{"formula": "WMo3", "sg": "Fm-3m", "xc": "r2SCAN", "atomic volume [Å³/atom]": 16}
{"formula": "rhombohedral CdUO4", "case": "Tl_Cd center, sublattice concentration 1/4", "xc": "HSE06", "calculated largest spacing between adjacent energy levels near the Fermi level [eV]": 1.661, "calculated energy gap between occupied and unoccupied states [eV]": 0.782, "total magnetization of the cell [μ_B]": 1, "highest spin moment of any atom [μ_B]": 0.243}
{"formula": "anorpiment (As2S3)", "sg": "P-1", "xc": "rVV10", "unit-cell edge length a [Å]": 5.894, "lattice parameter b [Å]": 8.786, "c-axis length [Å]": 10.17, "experiment": "a = 5.758, b = 8.717, c = 10.268 Å (single crystal, single-crystal X-ray diffraction, on the paper's own axes)"}
{"formula": "GaZn2LaGe", "sg": "Imm2, no. 44", "xc": "r2SCAN", "formation enthalpy [eV atom⁻¹]": -0.5}